Crystal; Space group; Functional; Result; observed
FeNbMoO₇; P6₃; r2SCAN meta-GGA; formation energy per atom -2.2 eV per atom; -
V₁₁Ga₅; I422; DFT (PBE); "modulus of rigidity (G) 42 GPa; Young's modulus of elasticity 117 GPa"; -
CuBS2; P-4m2; DFT (PBE); calculated E_g 0.7 eV; CuBS2 (I-42d): optical gap 3.61 eV (at an unstated temperature, by diffuse reflectance, on a powder)
MgMnReTcO6; P1; r²SCAN+U; total magnetic moment per atom 0.5 μB/atom; -